At the mBEEF level, Al4Pt2V (#166) (remark: not the ground state) shows a magnetic moment of 0.00 μB per atom.
At the PBEsol level, tetrataenite (FeNi) (under uniaxial strain of +1.5% in the [110] direction) shows a magnetic moment of 1.58 μB per atom. Measurements on unstrained FeNi (alloy, Fm-3m) find a saturation moment per atom of 1.64 μB (magnetic induction).